First-principles data

Within HISS, a sheet of SnZnSSe in P3m1 (3 layers) is found to have a computed Eg (direct) of 1.950 eV and a direction-averaged hole mass mh (harmonic mean) of 2.321 m0.
Within HISS, the ScGaO3 (001) surface in No. 15 (10.6 Å thick film) is found to have a computed Eg (direct) of 5.695 eV.
Within HSEsol, SrAg2GeS4 in No. 31 is found to have a computed Eg (direct) of 2.555 eV.
the SrSiAs2 (110) surface in No. 122 (10.1 Å thick film) was studied in DFT-PBEsol, where its computed Eg (direct) equals 1.295 eV.
the Ga3AlSeTe5 (010) surface in No. 8 (4.1 Å thick film) was studied in DFT-HSE06, where its computed Eg (direct) equals 2.343 eV.
the HgZnS2 (010) surface in No. 33 (11.9 Å thick film) was studied in EV93, where its computed Eg (direct) equals 1.760 eV.
Within mBEEF, the Sc6AlN7 (100) surface in No. 12 (9.8 Å thick film) is found to have a computed Eg (direct) of 1.532 eV.
Within HSE03, a nanosheet of Sn2S3Te in No. 12 (1-layer slab) is found to have a computed Eg (direct) of 1.155 eV.
the anatase titania (101) surface (14.0 Å thick film) was studied in DFT-r2SCAN, where its computed Eg (direct) equals 3.258 eV. When bulk TiO2 (anatase, I41/amd) is measured, the smallest direct gap is 3.5 eV.
A (10-10)-oriented film of dirubidium oxide (about 14 Å thick, with sodium in place of the outermost rubidium) was studied in DFT-r2SCAN, where its computed Eg (direct) equals 0.481 eV.
Within DFT-r2SCAN, the CsH2N (110) surface in No. 11 (9.6 Å thick film) is found to have a computed Eg (direct) of 2.273 eV.
the InSeO3F (010) surface in No. 2 (12.4 Å thick film) was studied in DFT-HSE06, where its computed Eg (direct) equals 4.740 eV.
the Sc2InN3 (001) surface in No. 63 (6.8 Å thick film) was studied in HSEsol, where its computed Eg (direct) equals 2.506 eV.
Within HISS+SOC, the Ga3Al2As3Sb2 (010) surface in No. 8 (6.2 Å thick film) is found to have a computed Eg (direct) of 1.267 eV.
A nanosheet of Sn3S3Se2Te in No. 8 (2 layers thick) was studied in HSE06+D3, where its computed Eg (direct) equals 0.450 eV.
Within DFT-PBEsol, the (010) surface of Ca3Cu2O5 in Immm (5.7 Å film) (remark: doubtful: the gap is so narrow that the bands may be crossed or inverted) is found to have a computed Eg (direct) of 0.079 eV.
the CaPb2Te3 (10-10) surface in No. 164 (11.8 Å thick film) was studied in DFT-HSE06, where its computed Eg (direct) equals 1.419 eV.
the mercuric sulfide (100) surface in No. 136 (14.3 Å thick film) was studied in DFT-HSE06, where its computed Eg (direct) equals 1.093 eV. In the lab, bulk HgS (hexagonal, P3121) shows a band gap of 2.0 eV (300 K).
Within HISS+SOC, the strontium phosphide (10-10) surface in No. 164 (8.8 Å thick film) is found to have a computed Eg (direct) of 0.480 eV.
A sheet of IrSnS4 in P2/m (2 layers) was studied in HSE06+D3(BJ), where its computed Eg (direct) equals 1.356 eV.
Ca2TeCl2 in No. 164 was studied in DFT-HSE06, where its computed Eg (direct) equals 4.054 eV.
Within rVV10, a nanosheet of cadmium(II) iodide in No. 164 (2 layers thick) is found to have a computed Eg (direct) of 2.289 eV. Measurements on CdI2 (P63mc) find a smallest direct gap of 3.8 eV (at an unstated temperature, by optical reflectivity, on a single crystal).
the Ga2Al3P3Sb2 (010) surface in No. 44 (10.1 Å thick film) was studied in WC, where its computed Eg (direct) equals 0.802 eV.
Within LDA (VWN), Zr4S7Se in No. 8 is found to have a computed Eg (direct) of 0.776 eV.